Simulation summary

tetragonal Ti$_{2}$Mo$_{2}$Co$_{5}$Ni (space group #123) by DFT (PBE) -> calculated density 8.294 g/cm³, mean nearest-neighbor separation 2.531 Å, a 3.004 Å, cell length c 14.22 Å, average of the 9 shortest interatomic distances from the Mo site 2.588 Å
trigonal ordered Mg$_{0.5}$Zn$_{0.5}$S$_{0.5}$Se$_{0.5}$ (space group #156) by DFT (PBEsol) -> calculated density 3.708 g/cm³, mean nearest-neighbor separation 2.419 Å, a 3.973 Å, cell length c 6.576 Å, average of the 4 shortest interatomic distances from the Zn site 2.405 Å
W2Ta (space group P-3m1) by DFT (PBE) -> calculated density 18.16 g/cm³, mean nearest-neighbor separation 2.781 Å, a 4.552 Å, cell length c 2.797 Å, average of the 8 shortest interatomic distances from the Ta site 2.796 Å
cubic CsKPtF$_{6}$ (space group #216) by DFT (PBEsol) -> calculated density 4.827 g/cm³, mean nearest-neighbor separation 2.198 Å, a 8.715 Å, average of the 6 shortest interatomic distances from the Pt site 1.943 Å
orthorhombic Ta$_{2}$TiCrO$_{8}$ (space group #44) by DFT (PBE) -> calculated density 7.199 g/cm³, mean nearest-neighbor separation 1.991 Å, a 6.691 Å, unit-cell parameter b 6.720 Å, cell length c 6.051 Å, average of the 6 shortest interatomic distances from the Cr site 2.022 Å
zinc-blende boron phosphide, (001) in-plane biaxial strain of +0.75% by DFT (PBE) -> calculated density 2.915 g/cm³, mean nearest-neighbor separation 1.977 Å, d$_{min}$(B–first shell) 1.977 Å, longest B bond length in the first coordination shell 1.977 Å, lattice strain perpendicular to the (001) planes -0.323 %; vs observed: unstrained BP (F-43m): density = 2.971 g/cm³
trigonal Ga$_{6}$Sb$_{5}$As (space group #156) by DFT (PBEsol) -> calculated density 5.523 g/cm³, mean nearest-neighbor separation 2.596 Å, a 4.278 Å, cell length c 20.91 Å, average of the 4 shortest interatomic distances from the Sb site 2.634 Å
C14 ScOs$_{2}$ by r2SCAN meta-GGA -> calculated density 14.23 g/cm³, mean nearest-neighbor separation 2.693 Å, a 5.166 Å, cell length c 8.590 Å, average of the 16 shortest interatomic distances from the Sc site 3.077 Å; vs observed: a = 5.179, c = 8.484 Å (hexagonal Laves C14, MgZn2-type, 300 K, powder XRD)